FeNi6Ge [P4/mmm] by DFT (r2SCAN) -> lattice parameter along the a axis 3.532 Å, c-axis length 7.041 Å
Hf2Pt9Sb [P4/mmm], vanadium atom occupying a Hf lattice site, 1/4 substitution by DFT (r2SCAN) -> lattice parameter along the a axis 3.994 Å, c-axis length 12.11 Å, average distance from the impurity site to the 12 nearest atoms 2.803 Å, change in cell volume per atom -1.180 %
O5TaV [Pnma] by hybrid DFT (HSE06) -> lattice parameter along the a axis 11.87 Å, lattice constant b 5.535 Å, c-axis length 6.964 Å; vs experimental value: a = 11.86, b = 5.516, c = 6.928 Å (diffraction, on the paper's own axes)
WTi2VO8 [Cmmm], P substituting for O (next to 2 Ti and 1 V), 1 in 16 by DFT (r2SCAN) (remark: not the ground state) -> lattice parameter along the a axis 6.785 Å, lattice constant b 6.569 Å, c-axis length 6.058 Å, average distance from the impurity site to the 3 nearest atoms 2.269 Å, change in cell volume per atom 5.533 %
ZnW8N9 [R3m], far pair by DFT (r2SCAN) -> lattice parameter along the a axis 8.556 Å, c-axis length 17.28 Å, shortest Zn–Zn distance 4.940 Å
AsCa2MgP [Cmc21] by DFT (r2SCAN) -> lattice parameter along the a axis 4.221 Å, lattice constant b 15.95 Å, c-axis length 7.294 Å, mass density 2.845 g/cm3, average distance from each atom to its closest neighbor 2.708 Å, average distance d_avg from Mg to the 4 nearest atoms 2.627 Å
rutile germanium oxide [P42/mnm], Te(Ge) center, x_Te = 25% by hybrid DFT (HSE06) -> lattice parameter along the a axis 4.577 Å, c-axis length 3.020 Å, average distance from the impurity site to the 6 nearest atoms 2.105 Å, change in cell volume per atom 13.71 %
CaGe3 [I4/mmm] by DFT (r2SCAN) -> lattice parameter along the a axis 7.660 Å, c-axis length 11.31 Å, mass density 5.162 g/cm3, average distance from each atom to its closest neighbor 2.718 Å, shortest interatomic contact 2.554 Å
HfMoNb2 [P4/mmm], vanadium atom occupying a Nb lattice site, 1/16 substitution by DFT (r2SCAN) -> lattice parameter along the a axis 3.242 Å, c-axis length 6.924 Å, average distance from the impurity site to the 13 nearest atoms 2.972 Å, change in cell volume per atom -0.779 %
cubic barium silicide, N(Si) center, x_N = 3.12% by DFT (r2SCAN) -> lattice parameter along the a axis 6.702 Å, average distance from the impurity site to the 3 nearest atoms 2.001 Å, change in cell volume per atom -1.698 %
Sb2S3, sheet by DFT (r2SCAN) -> lattice parameter along the a axis 3.809 Å, lattice constant b 11.37 Å, thickness excluding van der Waals radii 4.771 Å
GaS6Y3 [Cmc21] by hybrid DFT (HSE06) -> lattice parameter along the a axis 10.66 Å, lattice constant b 13.27 Å, c-axis length 6.437 Å, mass density 3.858 g/cm3, average distance from each atom to its closest neighbor 2.478 Å, average distance between each S atom and its closest neighbour 2.410 Å
Pd3Ti [I4/mmm], Cd(Pd) center (site 2 of 2), 1/24 substitution by DFT (r2SCAN) -> lattice parameter along the a axis 3.888 Å, c-axis length 7.922 Å, average distance from the impurity site to the 12 nearest atoms 2.810 Å, change in cell volume per atom 0.862 %
ordered Ba0.5Sr0.5PtPb3 [Amm2] by DFT (r2SCAN) -> lattice parameter along the a axis 7.164 Å, lattice constant b 7.199 Å, c-axis length 11.52 Å, mass density 10.39 g/cm3, average distance from each atom to its closest neighbor 2.926 Å, average distance d_avg from Pt to the 5 nearest atoms 2.763 Å
cubic double perovskite strontium aluminum tantalate, Re(Ta) center, 1/4 substitution by DFT (r2SCAN) -> lattice parameter along the a axis 7.783 Å, average distance from the impurity site to the 6 nearest atoms 1.974 Å, change in cell volume per atom -0.412 %
Ca3LaNi8 [R3m] by DFT (r2SCAN) -> lattice parameter along the a axis 5.067 Å, c-axis length 24.84 Å, mass density 6.573 g/cm3, average distance from each atom to its closest neighbor 2.660 Å, average distance d_avg from Ca to the 16 nearest atoms 3.001 Å
ordered Cd0.5Zn0.5Se0.5Te0.5 [Pm], Bi(Te) center (next to 1 Cd and 3 Zn), 1/8 substitution by DFT (r2SCAN) -> lattice parameter along the a axis 7.111 Å, lattice constant b 4.260 Å, c-axis length 7.583 Å, average distance from the impurity site to the 4 nearest atoms 2.730 Å, change in cell volume per atom 0.411 %
HgSTe2Zn2 [P3m1], In(Zn) center (next to 4 Te), 1/8 substitution by DFT (r2SCAN) -> lattice parameter along the a axis 4.288 Å, c-axis length 10.75 Å, average distance from the impurity site to the 4 nearest atoms 2.811 Å, change in cell volume per atom 3.118 %
monoclinic arsenic(III) telluride, Cu(Te) center (site 3 of 3), 1/18 substitution by r²SCAN+rVV10 -> lattice parameter along the a axis 14.46 Å, lattice constant b 4.024 Å, c-axis length 10.03 Å, average distance from the impurity site to the 3 nearest atoms 2.445 Å, change in cell volume per atom -0.859 %
HfO8SrV2 [P-3m1] by DFT (r2SCAN) -> lattice parameter along the a axis 5.598 Å, c-axis length 6.880 Å
NbIr [Pmma], Ti substituting for Ir (site 1 of 2), 1 in 12 by DFT (r2SCAN) -> lattice parameter along the a axis 13.82 Å, lattice constant b 2.891 Å, c-axis length 4.811 Å, average distance from the impurity site to the 12 nearest atoms 2.878 Å, change in cell volume per atom 0.950 %
Cr6LaS8 [R-3], P(S) center (3-fold site), 1/16 substitution by DFT (r2SCAN) -> lattice parameter along the a axis 8.760 Å, c-axis length 11.15 Å, average distance from the impurity site to the 3 nearest atoms 2.250 Å, change in cell volume per atom -0.060 %
Zr4V3Fe3W2 [R-3m] by DFT (r2SCAN) -> lattice parameter along the a axis 5.172 Å, c-axis length 50.92 Å, mass density 8.893 g/cm3, average distance from each atom to its closest neighbor 2.715 Å, average distance d_avg from Zr to the 16 nearest atoms 3.071 Å
Au3CuPd2Sn6 [P-3m1] by DFT (r2SCAN) -> lattice parameter along the a axis 4.200 Å, c-axis length 16.56 Å, mass density 10.36 g/cm3, average distance from each atom to its closest neighbor 2.726 Å, shortest interatomic contact 2.662 Å
1T-HfS2 [P-3m1], Zn substituting for Hf, 1 in 9 by r²SCAN+D3(BJ) -> lattice parameter along the a axis 3.627 Å, c-axis length 5.710 Å, average distance from the impurity site to the 6 nearest atoms 2.536 Å, change in cell volume per atom -3.001 %
FeNi9Pt2 [P4/mmm], Co(Pt) center, 1/8 substitution by DFT (r2SCAN) -> lattice parameter along the a axis 3.584 Å, c-axis length 10.70 Å, average distance from the impurity site to the 12 nearest atoms 2.505 Å, change in cell volume per atom -0.799 %
Br6Cs2HgPt [I4/mmm] by DFT (r2SCAN) -> lattice parameter along the a axis 7.945 Å, c-axis length 11.18 Å
BBa2BrO3 [P-3m1], Ge(B) center, 1/6 substitution by DFT (r2SCAN) -> lattice parameter along the a axis 5.601 Å, c-axis length 11.06 Å, average distance from the impurity site to the 3 nearest atoms 1.763 Å, change in cell volume per atom 2.638 %
Ag2AlBS4 [I-4], Ga(B) center, 1/5 substitution by DFT (r2SCAN) -> lattice parameter along the a axis 5.616 Å, c-axis length 9.712 Å, average distance from the impurity site to the 4 nearest atoms 2.261 Å, change in cell volume per atom 2.698 %
Ag11O18Sc [P1] by hybrid DFT (HSE06) -> lattice parameter along the a axis 7.670 Å, lattice constant b 7.784 Å, c-axis length 8.174 Å
ordered AlP0.6Sb0.4 [Imm2] by hybrid DFT (HSE06) -> lattice parameter along the a axis 4.059 Å, lattice constant b 20.29 Å, c-axis length 5.746 Å, mass density 3.308 g/cm3, average distance from each atom to its closest neighbor 2.433 Å, shortest interatomic contact 2.384 Å
La3Cu [P4/mmm], Y substituting for La (12-fold site), 1 in 24 by DFT (PBEsol) -> lattice parameter along the a axis 3.625 Å, c-axis length 8.562 Å